At the r2SCANh level, orthorhombic CsSc(SeO3)2 (Pnma) shows a mean atomic volume of 17.3 Å³ per atom. In experiments on CsSc(SeO3)2 (Pnma), the volume is 17.12 Å³/atom (298 K, diffraction).

According to LAK, filled skutterudite LaOs4Sb12 has a mean atomic volume of 25.3 Å³ per atom.

According to rev-vdW-DF2, rocksalt lithium bromide (Fm-3m) has a mean atomic volume of 20.3 Å³ per atom. Measurements on it find a volume of 20.81 Å³/atom (diffraction).

At the rev-vdW-DF2 level, tetragonal NdTe2 (neodymium ditelluride) (P4/nmm) shows a mean atomic volume of 30.5 Å³ per atom. When NdTe2 (P4/nmm) is measured, the volume is 29.30 Å³/atom (diffraction).

According to r2SCAN+rVV10, orthorhombic HfAu3 (Pmmn) has a mean atomic volume of 17.7 Å³ per atom.

According to rVV10, orthorhombic MgIn2S4 (magnesium thioindate) (Imma) has a mean atomic volume of 23.0 Å³ per atom. As measured, MgIn2S4 (Fd-3m) has a volume of 21.80 Å³/atom (diffraction).

At the optB88-vdW level, Fe3Al2Si3O12 (Ia-3d) shows a mean atomic volume of 9.8 Å³ per atom. Experiment gives it a volume of 9.54 Å³/atom (100 K, diffraction).

According to HSE06+D3, rhombohedral VCl3 (vanadium trichloride) (R-3) has a mean atomic volume of 22.5 Å³ per atom. As measured, VCl3 (R-3) has a volume of 22.62 Å³/atom (diffraction).